DFT results

Task: estimate the MACE-MPA-0 (machine-learned potential) result for monoclinic BaPbSn2S4 (space group C2/m) (+1.5% (010) biaxial strain).
Answer: volume 29 Å³ per atom

Q: What does DFT (PBEsol) give for otavite (CdCO3) (space group R-3c)?
A: The volume is 11 Å³ per atom.
Measurements on it find a volume of 11.39 Å³/atom (diffraction).